First-principles data

According to GGA-PBEsol, the V$_{\mathrm{Se}}^{0}$ defect in NaLaSe$_{2}$ [R$\bar{3}$m] (calculated in a cell of 52 atoms) (remark: doubtful: the moment doesn't fit the electron count, so bands are partly filled on this k-mesh) has a calculated maximum gap around the Fermi energy of 1.584 eV and a calculated E$_{gap}$ (HOMO-LUMO) of 0.000 eV.

According to HSE, the V$_{\mathrm{Ti}}^{0}$ defect (site 2 of 2) in Ti$_{3}$Pt$_{3}$GeSi$_{2}$ [Imm2] (calculated in a cell of 36 atoms) has a calculated maximum gap around the Fermi energy of 0.581 eV, a calculated E$_{gap}$ (HOMO-LUMO) of 0.000 eV, a total spin moment per cell of 2 μB and a maximum spin magnetic moment on a single atom of 0.132 μB.

According to SCAN0, the La$_{\mathrm{Ba}}$ defect in Ba$_{2}$OsInO$_{6}$ [Fm$\bar{3}$m] (1 of 8 replaced) (remark: not the ground state; doubtful) has a calculated maximum gap around the Fermi energy of 1.293 eV.

Experiment gives undoped SnO (P4/nmm) a band gap of 0.7 eV (indirect, optical absorption). According to r2SCAN+rVV10, the Cu$_{\mathrm{Sn}}$ defect in SnO [Pca2$_{1}$] (1 of 16 replaced) has a calculated maximum gap around the Fermi energy of 1.303 eV and a calculated E$_{gap}$ (HOMO-LUMO) of 0.406 eV.

Experimentally, Sb2SeTe2 (R-3m) has a band gap of 0.34 eV (296 K, optical transmission). According to AK13, tetradymite-type Sb$_{2}$SeTe$_{2}$ [R$\bar{3}$m] has a calculated maximum gap around the Fermi energy of 0.636 eV and a calculated E$_{gap}$ (HOMO-LUMO) of 0.636 eV.

According to HISS, the P$_{\mathrm{Se}}$ defect in NaYSSe [R3m] (1 of 7 replaced) (remark: doubtful: the run may have ended in a false, metastable or unconverged electronic or spin state) has a calculated maximum gap around the Fermi energy of 2.328 eV, a calculated E$_{gap}$ (HOMO-LUMO) of 0.000 eV and a maximum spin magnetic moment on a single atom of 0.559 μB.

As measured, BN (P63/mmc) has a band gap of 6.1 eV (h-BN). At the DSH level, h-BN [P6$_{3}$/mmc] shows a calculated maximum gap around the Fermi energy of 6.688 eV and a calculated E$_{gap}$ (HOMO-LUMO) of 6.688 eV.

At the DFT-LDA level, the S$_{\mathrm{I}}$ defect in Ca$_{2}$BiI [R$\bar{3}$m] (1 of 7 replaced) shows a calculated maximum gap around the Fermi energy of 0.740 eV and a calculated E$_{gap}$ (HOMO-LUMO) of 0.000 eV.

At the DD-RSH-CAM+SOC level, HfPb$_{5}$O$_{8}$ [P$\bar{4}$b2] (two solute atoms far from each other) shows a calculated maximum gap around the Fermi energy of 3.361 eV and a calculated E$_{gap}$ (HOMO-LUMO) of 3.361 eV.

In the lab, TiO2 (anatase, I41/amd) shows a band gap of 3.2 eV. At the GGA-PBEsol level, TiO$_{2}$ [I4/m] shows a calculated maximum gap around the Fermi energy of 1.602 eV and a calculated E$_{gap}$ (HOMO-LUMO) of 1.602 eV.

According to HISS, In$_{3}$GaSb$_{4}$ [I$\bar{4}$2m] has a calculated maximum gap around the Fermi energy of 0.789 eV and a calculated E$_{gap}$ (HOMO-LUMO) of 0.789 eV.

According to rev-vdW-DF2, In$_{2}$Ga$_{2}$SSe$_{3}$ [P3m1] has a calculated maximum gap around the Fermi energy of 0.521 eV and a calculated E$_{gap}$ (HOMO-LUMO) of 0.521 eV.

According to r²SCAN, Li substituting for Zr (8-fold site) in Zr3GeO8 [I-42m] (1 in 6) has a calculated maximum gap around the Fermi energy of 3.718 eV and a calculated E$_{gap}$ (HOMO-LUMO) of 0.000 eV.

According to HSE, a neutral O interstitial in MgCd6ZnSe8 [I-4m2] (32-atom cell) has a calculated maximum gap around the Fermi energy of 1.757 eV and a calculated E$_{gap}$ (HOMO-LUMO) of 1.757 eV.

At the r2SCAN+rVV10 level, InAlO$_{3}$ [R3c] shows a calculated maximum gap around the Fermi energy of 3.129 eV and a calculated E$_{gap}$ (HOMO-LUMO) of 3.129 eV.

At the sX-LDA level, InGa$_{3}$Al$_{2}$Sb$_{6}$ [C2] shows a calculated maximum gap around the Fermi energy of 0.644 eV and a calculated E$_{gap}$ (HOMO-LUMO) of 0.644 eV.

At the DSH level, Ge substituting for As in ScAsO3 [R3m] (1 in 7) (remark: doubtful) shows a calculated maximum gap around the Fermi energy of 3.534 eV.

At the HSE level, the Al$_{\mathrm{Ga}}$ defect (site 1 of 2) in Ga$_{2}$B$_{3}$N$_{5}$ [Cm] (1 of 6 replaced) shows a calculated maximum gap around the Fermi energy of 4.231 eV and a calculated E$_{gap}$ (HOMO-LUMO) of 4.231 eV.

According to HSE, Ag$_{2}$In$_{2}$S$_{3}$Te [C2] has a calculated maximum gap around the Fermi energy of 1.338 eV and a calculated E$_{gap}$ (HOMO-LUMO) of 1.338 eV.

At the HSE level, PdZnF$_{4}$ [I$\bar{4}$] shows a calculated maximum gap around the Fermi energy of 3.775 eV and a calculated E$_{gap}$ (HOMO-LUMO) of 3.775 eV.

As measured, LaGaO3 (Pnma) has a band gap of 4.4 eV. According to vdW-DF2, rhombohedral LaGaO3 [R-3c] has a calculated maximum gap around the Fermi energy of 3.535 eV and a calculated E$_{gap}$ (HOMO-LUMO) of 3.535 eV.

According to DD-RSH-CAM, the V$_{\mathrm{Te}}^{0}$ defect (site 3 of 4) in Zn$_{3}$Al$_{2}$Te$_{6}$ [R3] (calculated in a cell of 33 atoms) has a calculated maximum gap around the Fermi energy of 1.951 eV and a calculated E$_{gap}$ (HOMO-LUMO) of 1.951 eV.

At the LC-ωPBE level, the O$_{\mathrm{F}}$ defect (site 3 of 3) in Ge$_{2}$ZrF$_{8}$ [C2/m] (1 of 32 replaced) (remark: doubtful) shows a calculated maximum gap around the Fermi energy of 8.127 eV.

At the HSE level, a neutral Rb vacancy in RbAlS2 [C2] (32-atom cell) shows a calculated maximum gap around the Fermi energy of 4.106 eV, a calculated E$_{gap}$ (HOMO-LUMO) of 0.000 eV and a maximum spin magnetic moment on a single atom of 0.085 μB.

According to HSE, Pb$_{2}$Sn$_{3}$HgS$_{6}$ [P1] has a calculated maximum gap around the Fermi energy of 0.587 eV and a calculated E$_{gap}$ (HOMO-LUMO) of 0.587 eV.

According to HSE, the V$_{\mathrm{Mg}}^{0}$ defect (site 1 of 2) in Mg$_{2}$Cd$_{4}$SeTe$_{5}$ [Pmm2] (calculated in a cell of 24 atoms) (remark: doubtful: the moment doesn't fit the electron count, so bands are partly filled on this k-mesh) has a calculated maximum gap around the Fermi energy of 1.332 eV, a calculated E$_{gap}$ (HOMO-LUMO) of 0.000 eV, a total spin moment per cell of 1.25 μB and a maximum spin magnetic moment on a single atom of 0.210 μB.

Experiment gives undoped Cu2CdSnSe4 (I-42m) a band gap of 0.96 eV. According to GGA-PBEsol, the Ca$_{\mathrm{Cu}}$ defect in stannite Cu$_{2}$CdSnSe$_{4}$ (1 of 8 replaced) has a calculated maximum gap around the Fermi energy of 0.463 eV and a calculated E$_{gap}$ (HOMO-LUMO) of 0.000 eV.

At the HSE06+D3(BJ) level, the Te$_{\mathrm{Se}}^{0}$ defect (site 2 of 5) in In$_{4}$Ga$_{4}$Se$_{5}$Te$_{3}$ [Pm] (calculated in a cell of 32 atoms) shows a calculated maximum gap around the Fermi energy of 1.198 eV and a calculated E$_{gap}$ (HOMO-LUMO) of 1.198 eV.

Experiment gives Cs2AgBiBr6 (double perovskite, Fm-3m) a band gap of 2.19 eV (earlier high-pressure experiment). At the GGA-PBEsol level, the Mg$_{\mathrm{Bi}}$ defect in Cs$_{2}$AgBiBr$_{6}$ [Fm$\bar{3}$m] (1 of 4 replaced) shows a calculated maximum gap around the Fermi energy of 1.040 eV and a calculated E$_{gap}$ (HOMO-LUMO) of 0.000 eV.

According to BLYP, the Hf$_{\mathrm{Sb}}$ defect (next to 6 Te) in GeSb$_{4}$STe$_{6}$ [P$\bar{3}$m1] (1 of 12 replaced) has a calculated maximum gap around the Fermi energy of 0.468 eV and a calculated E$_{gap}$ (HOMO-LUMO) of 0.000 eV.

At the HSE level, W$_{3}$MoSSe$_{7}$ [Pm] shows a calculated maximum gap around the Fermi energy of 1.427 eV and a calculated E$_{gap}$ (HOMO-LUMO) of 1.427 eV.

According to HSE12s, the Fe$_{\mathrm{Sb}}$ defect (3-fold site) in Sb$_{2}$AsS$_{2}$ [C2/m] (1 of 12 replaced) (remark: doubtful: the moment doesn't fit the electron count, so bands are partly filled on this k-mesh) has a calculated maximum gap around the Fermi energy of 0.668 eV, a calculated E$_{gap}$ (HOMO-LUMO) of 0.000 eV, a total spin moment per cell of 3.5 μB and a maximum spin magnetic moment on a single atom of 3.522 μB.